DFT results

DFT-PBEsol gives Ge<sub>5</sub>SiN<sub>8</sub> (I-4) (biaxial ε<sub>∥</sub> = -2.4%, (001) plane) an ε<sub>zz</sub> (z normal to the (001) plane) of 2.802 %.

SevenNet-0 (machine-learned potential) gives BaTiO<sub>3</sub> (Amm2) a volume of 13.6 Å³ per atom. Experimentally, it has a volume of 12.87 Å³/atom (diffraction).

DFT-PBE gives GeSb2Te4 (R-3m) (+0.5% biaxial strain in the (10-10) plane) an E(ε) − E(0) of 0.252 meV per atom and an average in-plane stress (tensile positive) of 0.323 GPa.

DFT (r2SCAN) gives MoAlB MAB phase (Cmcm) (at 10 GPa) a largest Al–ligand distance in the first coordination shell of 2.275 angstrom and a relative volume change of -3.999 %.

DFT-PBE predicts that Cu2PbGeSe4 (I-4) (-4.5% biaxial strain in the (001) plane) has an E(ε) − E(0) of 16.12 meV per atom and an average in-plane stress (tensile positive) of -2.269 GPa.

DFT-PBE predicts that InGaSe<sub>2</sub> (R3m) (remark: doubtful: it includes the strain energy of another functional's geometry) has a ΔE<sub>f</sub> of -0.52 eV/atom.

DFT (r2SCAN) predicts that IrWO5 (Amm2) (+2% uniaxial strain along [010], other dimensions held) has a mean nearest-neighbour (NN) spacing of 1.896 angstrom, a shortest bond length from O to its first coordination sphere of 1.784 angstrom and a largest O–ligand distance in the first coordination shell of 2.074 angstrom.

r2SCAN+D3(BJ) gives Ga<sub>4</sub>Se<sub>3</sub>S (P3m1) a theoretical band gap of 1.42 eV.

rVV10 predicts that GeBiIn<sub>3</sub>Te<sub>7</sub> (P3m1) (remark: without LO-TO splitting) has a highest phonon wavenumber at q = 0 (without LO–TO splitting) of 142 cm-1.

PET-OMAD-S (machine-learned potential) gives Ag2NiSn (P4/nmm) (-3% biaxial strain in the (001) plane) a volume of 16.0 Å³ per atom.

Vashishta (force field) gives 15R-SiC (-0.5% uniaxial strain parallel to [0001]) a volume of 10.3 Å³ per atom. Experimentally, unstrained SiC (P3m1) has a volume of 10.33 Å³/atom (diffraction).

DFT-PBEsol predicts that InGa<sub>4</sub>As<sub>5</sub> (I-4) (remark: doubtful: the gap is so narrow that the bands may be inverted) has an electron effective mass m* of 0.01 m₀.

DFT-PBE gives Pb2ZrTiO6 (P4/mmm) a volume of 13.8 Å³ per atom.

HSE06@PBE predicts that InGaO<sub>3</sub> (I4/mcm) (pressure: 5 GPa) has a theoretical lowest direct bandgap of 1.907 eV. As measured, InGaO3 (β-Ga2O3 type, C2/m) at ambient pressure has a band gap of 3.3 eV (approximate).

MACE-MPA-0 (machine-learned potential) gives Sr<sub>2</sub>HfPbO<sub>6</sub> (C2/m) a volume of 14.5 Å³ per atom.

PET-OMAD-S (machine-learned potential) predicts that Cs<sub>2</sub>RbGe<sub>3</sub>I<sub>9</sub> (P-3m1) has a volume of 39.5 Å³ per atom.

PBE+D3(BJ)+U predicts that Zn<sub>6</sub>S<sub>2</sub>Se<sub>3</sub>Te (P3m1) has a hole eff. mass (directional harmonic avg.) of 0.319 m₀.

DFT-PBE predicts that LiRuIn2 (Fm-3m) (+4.5% biaxial strain in the (110) plane) (remark: doubtful: the differences between the cells may be largely numerical noise or rounding; without LO-TO splitting) has a highest phonon wavenumber at q = 0 (without LO–TO splitting) of 340 cm-1.

DFT-PBE gives Dy<sub>3</sub>Co<sub>6</sub>In<sub>2</sub> (Im-3m) a ΔE<sub>f</sub> of -0.14 eV/atom.

PBE+U gives Cu<sub>3</sub>Mn<sub>4</sub>BiO<sub>12</sub> (Im-3) a max. atomic spin moment m<sub>s</sub> of 3.800 μ_B.

SevenNet-0 (machine-learned potential) predicts that half-Heusler ZrCoAs has an isotropic shear modulus μ (Hill approximation) of 37.51 GPa, a Young's modulus (Voigt–Reuss–Hill average) of 103.5 GPa, a c<sub>11</sub> of 205.9 GPa, a c<sub>12</sub> of 112.7 GPa, a c<sub>44</sub> of 32.44 GPa and a Hill-averaged Poisson ratio of 0.380.

DFT (r2SCAN) gives Sr<sub>2</sub>HfTiO<sub>6</sub> (I4/m) a ΔE<sub>f</sub> of -3.54 eV/atom.

DFT-PBEsol gives hcp Re (P6<sub>3</sub>/mmc) ((0001) plane strained biaxially by +1.5%, remaining dimensions unchanged) a mean nearest-neighbour (NN) spacing of 2.745 angstrom, a shortest bond length from Re to its first coordination sphere of 2.745 angstrom and a largest Re–ligand distance in the first coordination shell of 2.792 angstrom.

PET-OMAD-S (machine-learned potential) predicts that V5B2Si (I4/mcm) has a volume of 10.9 Å³ per atom. In experiments on it, the volume is 11.38 Å³/atom (diffraction).

DFT-PBE gives Ba<sub>3</sub>ZrTi<sub>2</sub>O<sub>9</sub> (Cmmm) (+0.8% uniaxial strain parallel to [100]) (remark: doubtful: the result may have an error that comes from the set-up or the analysis) an electron effective mass m* of 0.65 m₀.

DFT (r2SCAN) predicts that YC<sub>2</sub> (P6/mmm) (at the lattice parameters of YB<sub>2</sub>) has an electronic DOS in a window of about ±0.2 eV centered on the Fermi energy of 0.413 states/eV per atom.

PET-OMat-S (machine-learned potential) predicts that HfTiN<sub>2</sub> (P-3m1) has a ΔE<sub>f</sub> of -1.48 eV/atom.

DFT-PBEsol gives Tl<sub>3</sub>SbS<sub>3</sub> (R3m) a ΔE<sub>f</sub> of -0.32 eV/atom.

DFT-PBEsol predicts that CaMnBiBr (Pmm2) (remark: not the ground state) has a volumetric mass density of 5.585 g/cm^3, a mean nearest-neighbour (NN) spacing of 2.773 angstrom, a cell parameter a of 4.497 angstrom, a unit-cell edge length b of 5.506 angstrom, a lattice constant c of 4.610 angstrom and a ⟨d<sub>NN</sub>⟩ (Bi site, 6-fold coordination) of 3.097 angstrom.

r2SCAN+D3(BJ) gives Nb<sub>2</sub>WMoSe<sub>8</sub> (Pmm2) a largest W–ligand distance in the first coordination shell of 2.554 angstrom.

PBE+U gives MnWP<sub>2</sub>O<sub>8</sub> (P2<sub>1</sub>/m) a cell parameter a of 5.036 angstrom, a unit-cell edge length b of 6.035 angstrom, a lattice constant c of 10.23 angstrom and a lattice angle β of the conventional cell of 92.70 degrees.

PBE+U gives CsLi<sub>2</sub>FeO<sub>3</sub> (Pmmn) a magnetic moment of 0.00 μ_B/atom.